We ran PBEsol on an As substitutional on Se in a sheet of Al2TeSe (1 in 9) (remark: doubtful) and found that its ionization potential is 5.20 eV.

When Cu3AgCl4 (P-43m) is calculated with GFN1-xTB (tight binding) (remark: doubtful), the hole mass (harmonic mean over directions) is 2.889 m_e.

When a neutral S-site vacancy (site 1 of 3) in WMoS3Te (P3m1, #156) (24-atom cell, from the pure elements) is calculated with PBE+D3(BJ), the defect formation energy is 3.60 eV.

We ran PBE on the (11-20) surface of HgIn (R-3m) (5.6 Å film) and found that its work function is 4.08 eV.

We ran PBE on the (110) surface of B2 CoAl (Pm-3m) (12.0 Å film) (remark: doubtful: it includes the strain energy of another functional's geometry) and found that its surface energy is 2.09 J/m².

When tetrataenite (FeNi) is calculated with r²SCAN, the calculated band gap is 0.00 eV.

When neutral H at an interstitial site in α-germanium nitride (28-atom cell, N-rich) is calculated with PBE, the defect formation energy is 1.58 eV.

We ran PBE on TaNbO5(100) surface (Pmn2_1, #31) (7.7 Å film) and found that its calculated smallest direct gap is 2.918 eV.

We ran PET-OMat-S (machine-learned potential) on Fe substituting for Ga in AlGa2As3 (Imm2) (1 in 10) and found that its substitution energy is 1.81 eV.

We ran PBE0@PBE on GaAlPSb(11-20) surface (R3m, #160) (4.1 Å film) and found that its calculated band gap is 3.01 eV.

When RuNiGe2 (Pmn2_1, #31) is calculated with SevenNet-l3i5 (machine-learned potential), the shear modulus (Hill average) is 48.36 GPa, the Young's modulus (Hill average) is 131.9 GPa, the Poisson's ratio (Hill average) is 0.363, the longitudinal speed of sound in a polycrystal is 5.079 km/s, the transverse speed of sound in a polycrystal is 2.352 km/s and the elastic Debye temperature is 323.6 K.

We ran MACE-MPA-0 (machine-learned potential) on a (100) slab of PdSe2 (palladium diselenide) (Pa-3, #205) (12.4 Å film) and found that its surface energy is 0.19 J/m².

We ran r²SCAN on MgZnO2(110) surface (P4/mmm, #123) (12.6 Å film) and found that its ionization potential is 4.50 eV.

When monoclinic niobium ditelluride(010) surface (3.6 Å film) is calculated with PBEsol, the work function is 4.96 eV.

When a sheet of 1T-PtSe2 (P-3m1) (2 layers) is calculated with LDA, the electron affinity is 4.90 eV.

We ran LDA on Cd3MgZn2Te6 (P31m, #157) and found that its volume is 31.3 Å³ per atom.

When Mg2GaAl3O8 (P1) is calculated with r²SCAN, the lattice constant a is 3.100 Å, the lattice constant b is 5.375 Å and the lattice constant c is 8.575 Å.

When BiSb3Se2Te4 (Pm, #6) is calculated with SevenNet-l3i5+D3(BJ) (machine-learned potential) (remark: without LO-TO splitting), the top optical phonon is 174 cm⁻¹.

When SnSiC2(10-10) surface (P6_3mc, #186) (11.6 Å film) is calculated with PBE, the work function is 4.95 eV.

When a sheet of InS (P63/mmc) (1 layer) is calculated with r2SCAN+D4 (remark: doubtful: it includes the strain energy of another functional's geometry), the energy of formation is -0.70 eV per atom.

We ran LDA on CdMg2ZnTe4 (Pm, #6) and found that its energy of formation is -0.59 eV per atom.

When rocksalt zirconium nitride(001) surface (9.1 Å film) is calculated with PBEsol, the mean distance to the nearest neighbour is 2.203 Å, the distance between the film's outermost nuclei is 6.900 Å and the shortest distance between two atoms is 2.127 Å.

We ran PBE on a Bi substitutional on Ge in GeSiC2 (P-4m2, #115) (1 in 8) and found that its lattice constant a is 3.207 Å, its lattice constant c is 4.563 Å, its mean distance from the doped site to its 4 nearest neighbours is 2.196 Å and its change in volume per atom is 2.810 %.

We ran PBE on B19 TiPt(100) surface (11.6 Å film) and found that its mean distance to the nearest neighbour is 2.699 Å, its distance between the film's outermost nuclei is 9.273 Å and its shortest distance between two atoms is 2.652 Å.

When HfGe2SiO8 (P2/m) is calculated with PBE0@PBE, the calculated band gap is 4.53 eV.

When a neutral Te antisite on the Se site (next to 1 Bi and 2 Sb) in a sheet of Bi2Sb2Se3Te3 (20-atom cell) is calculated with revTPSS (remark: doubtful), the electron affinity is 4.76 eV.

When 4H-tin disulfide is calculated with PBE+D3(BJ), the volume is 22.5 Å³ per atom.

When the (001) surface of CaMoO4 (I41/a) (5.5 Å film) is calculated with r²SCAN, the ionization potential is 7.69 eV.

When Ca3Sr(111) surface (Pm-3m, #221) (9.7 Å film) is calculated with PBEsol (remark: doubtful), the density of states within about 0.2 eV of the Fermi level is 1.664 states/eV per atom.

In the lab, bulk TlI (Cmcm) shows a band gap of 2.87 eV (single crystal, 2 K, polarised reflectance). We ran HSE06 on NaCl-type thallium iodide(001) surface (10.7 Å film) and found that its calculated band gap is 3.19 eV.

We ran rSCAN on a neutral I-site vacancy in a sheet of GeI2 (germanium diiodide) (36-atom cell) and found that its ionization potential is 4.94 eV.

When an As substitutional on Se (site 1 of 2) in Cd3Se2Te (P3m1, #156) (1 in 18) is calculated with r2SCAN+D4 (remark: doubtful: it includes the strain energy of another functional's geometry), the substitution energy is 2.01 eV.